First-principles data

Crystal	Symmetry	System	observed	Theory	Result
triclinic C₂₂H₄F₈O₂	P1̄, #2	at 2 GPa	C22H4F8O2 (P-1): a = 4.894, b = 5.627, c = 14.684 Å (single crystal, 296 K, single-crystal X-ray diffraction, on the paper's own axes)	r2SCAN+D3(BJ)	cell parameter a 4.840 angstrom; unit-cell parameter b 5.094 angstrom; unit-cell parameter c 14.27 angstrom; mass density 2.185 g/cc; average nearest-neighbor distance ⟨dNN⟩ 1.276 angstrom; minimum first-shell distance around H 1.077 angstrom
tetragonal Zr₂RuGe₂	P4/mbm, #127	+1% uniaxial strain parallel to [110]	-	HSEsol	computed energy band gap 0.00 eV